Simulation summary

At the r2SCAN+rVV10 level, SrCaCo4As4 (I422) shows an electronic density of states near the Fermi level (within about 0.2 eV) of 0.503 states/eV per atom.

According to r2SCAN, tetragonal SrZrO3 (under 12 GPa) has a V/N of 13.1 Å^3/atom. Measurements on SrZrO3 (Pnma) at ambient pressure find a volume of 13.79 Å³/atom (diffraction).

At the PET-MAD-S 1.6 (machine-learned potential) level, Zn4S2SeTe (#121) shows an enthalpy of formation of -0.84 eV/atom.

At the PBEsol level, Ni3Mg (I4/mmm) shows an enthalpy of formation of -0.02 eV/atom.

According to PBEsol, Co4PdCu (#174) ([11-20] axis strained uniaxially by +1.6%) has a V/N of 11.4 Å^3/atom.

At the r2SCAN level, CrAl2 (#62) (spin-unpolarized) shows a theoretical electronic band gap of 0.00 eV.

According to optB88-vdW, Ba2ZnMoO6 (Fm-3m) (remark: doubtful: it includes the strain energy of another functional's geometry) has an enthalpy of formation of -2.77 eV/atom.

According to PBE0, Ba2AlGaSn2H2 (#156) ([0001] axis strained uniaxially by +2.25%) has a theoretical minimum direct band gap of 1.664 eV.

According to CHGNet 0.3.0 (machine-learned potential), Na2AuCoO4 (#6) ((100)-plane biaxial strain: -1%) has a strain energy Es of 0.615 meV/atom and an average in-plane normal stress (+ tensile, − compressive) of -0.668 GPa.

According to PBEsol, PtCuSn6 (#148) has a V/N of 23.5 Å^3/atom.

At the AM05 level, Mn2N (P-31m) (spins up-up-down) shows a total magnetic moment per atom of 0.39 Bohr magnetons per atom.

According to rVV10, C2N2Te3 (#62) (+3.6% (100) biaxial strain, out-of-plane dimension fixed) has a strain energy Es of 5.853 meV/atom and an average in-plane normal stress (+ tensile, − compressive) of 0.902 GPa.

At the r2SCAN level, Sc4RhPt2Ga (#166) shows a V/N of 17.8 Å^3/atom.

According to vdW-DF3-opt2, SrTe3 (P-421m) has a minimum optical phonon frequency ω_min at the Γ point (imaginary modes negative) of 25.22 cm⁻¹.

At the r2SCAN level, Al5AsSb4 (I-4) shows an enthalpy of formation of -0.32 eV/atom.

According to r2SCAN, TiCrNb16 (#12) has a mean Cr-site bond distance (CN = 8) of 2.756 Å.

According to r2SCAN, Zr2MoGe2 (#127) has an electronic density of states near the Fermi level (within about 0.2 eV) of 0.307 states/eV per atom, an elastic stiffness c13 of 99.41 GPa, an elastic stiffness c33 of 248.2 GPa, an elastic stiffness c44 of 121.2 GPa, a Hill shear modulus of 71.44 GPa and a modulus of elasticity (Hill average) of 186.8 GPa.

At the r2SCAN level, Mg3SnPb2As3Sb3 (#8) shows an enthalpy of formation of -0.25 eV/atom.

According to LDA, Ti2BAs (#63) (remark: doubtful: it includes the strain energy of another functional's geometry) has an enthalpy of formation of -0.80 eV/atom.

According to r2SCAN, FeSnAl (#107) has an electronic density of states near the Fermi level (within about 0.2 eV) of 0.175 states/eV per atom, a Fermi-surface average of vF of 6.399 10⁵ m/s, a spin polarisation near the Fermi level of 90.89 % and a largest local spin magnetic moment μ_spin of 1.411 μ_B.

According to rSCAN, trigonal BaSi2 ([11-20] axis strained uniaxially by -0.8%) has an electronic density of states near the Fermi level (within about 0.2 eV) of 0.285 states/eV per atom and a Fermi-surface average of vF of 5.824 10⁵ m/s.

According to PBEsol, CaScSb2 (#139) ((001)-plane biaxial strain: +2.4%) has an electronic density of states near the Fermi level (within about 0.2 eV) of 0.719 states/eV per atom and an average in-plane normal stress (+ tensile, − compressive) of 2.097 GPa.

At the r2SCAN level, HgGeBi2 (I-42d) (+1.6% uniaxial strain along [110]) shows an average transverse strain of -0.555 %.

According to r2SCAN, Rb6O2ClBr (#65) has a density ρ of 3.425 g/cc, a mean nearest-neighbor separation of 2.899 Å, a unit-cell edge length a of 10.69 Å, a unit-cell edge length b of 10.70 Å, a cell parameter along the c axis of 5.598 Å and a mean Rb-site bond distance (CN = 2) of 2.766 Å.